Simulation summary

crystal & space group & functional & remark & ε$_{s}$ & expt. \\
\hline
rhombohedral Ga$_{2}$InScO$_{6}$ & #146 & PBE & - & 17.7 & - \\
rhombohedral HfZnO$_{3}$ & #161 & PBEsol & - & 27.5 & - \\
monoclinic Zn$_{2}$CdMgO$_{4}$ & #6 & PBE & doubtful & 10.0 & - \\
α-Ga2O3 & R-3c & PBEsol & - & 15.0 & Ga2O3 (alpha, corundum, R-3c): static permittivity 12.14 (film, in the basal plane, 300 K, infrared ellipsometry with LST relation) \\
cubic K$_{3}$CsCl$_{4}$ & #229 & PBE & - & 16.2 & - \\
rhombohedral LaAlO3 & R-3c & PBEsol & - & 26.7 & static permittivity 23 (perovskite) \\
rhombohedral Al$_{2}$GaInO$_{6}$ & #146 & PBEsol & - & 13.0 & - \\
cubic ZnMgAl$_{4}$O$_{8}$ & #216 & PBE & - & 8.9 & - \\